At the r2SCAN+D4, from the optical spectrum level, LiY2NCl2 (P-3m1) shows a Drude plasma frequency of 2.64 eV.

At the r2SCAN meta-GGA level, CoPd2Ag (P-6m2) shows a calculated energy band gap of 0.00 eV.

At the r2SCAN meta-GGA level, MgGa5O8 (P4_332) shows a magnetic moment per atom of 0.00 μB/atom.

At the r2SCAN meta-GGA level, AlGe2P (R3m) shows a ρ of 3.87 g/cm³, an energy relative to competing phases of 89 meV atom⁻¹ and a cohesive energy (E_coh) of 3.97 eV atom⁻¹.

At the r2SCAN meta-GGA level, FeBe2Si (F-43m) shows a magnetic moment per atom of 0.00 μB/atom.

At the r2SCAN meta-GGA level, Th11Fe12C18 (I-43m) shows an E_form of -0.25 eV atom⁻¹.

According to Boltzmann equation in r2SCAN+rVV10, PtSiS (Pbca) has an off-diagonal share of the lattice thermal conductivity at room temperature from r2SCAN Boltzmann transport of 0.32 %, a ratio of κL in the most conductive direction to that in the least conductive at room temperature (Boltzmann transport, r²SCAN) of 1.51, a lattice thermal conductivity along the least conductive direction at room temperature (BTE, r2SCAN) of 21.41 W/mK, a mean phonon Γ/ω at room temperature (r2SCAN BTE) of 0.28 % and an average lattice thermal conductivity at room temperature (r2SCAN+rVV10) of 28.1 W/mK.

At the r2SCAN+rVV10 level, alpha-germanium selenide (Pnma) shows a ρ of 5.37 g/cm³, an energy relative to competing phases of 25 meV atom⁻¹ and a cohesive energy (E_coh) of 3.60 eV atom⁻¹. In the lab, GeSe (Pnma) shows a density of 5.6 g/cm³ and a cohesive energy of 642 kJ/mol (heats of formation).

According to r2SCAN+rVV10, the (0001) surface of KAl2GeAs (P63mc) (remark: may be polar) has a surface energy σ of 0.57 J/m2.

According to r2SCAN meta-GGA, Y2Ge3 (Fmmm) has a width of the spectral range with hyperbolic behavior of 0.00 eV, a C*ab of 2, a CIE 1976 lightness (L*) of 75, a colour coordinate a* of 0.00, a CIELAB b* of 2 and a smallest principal value of ħω_p of 2.29 eV.

At the HSE06 hybrid DFT level, ZnTaNbO6 (P1) shows an electronic part of the relative permittivity (εel) of 3.89, a frequency of the lowest Γ-point optical mode of 99 cm⁻¹ and a top of the phonon spectrum at Γ with the LO–TO correction applied of 849 cm⁻¹.

At the r2SCAN meta-GGA level, delafossite silver indium oxide (remark: without LO-TO splitting) shows a top zone-centre optical mode of 612 cm⁻¹. In experiments on it, the highest zone-centre phonon is 614 cm⁻¹ (3-layer polytype, powder, Raman).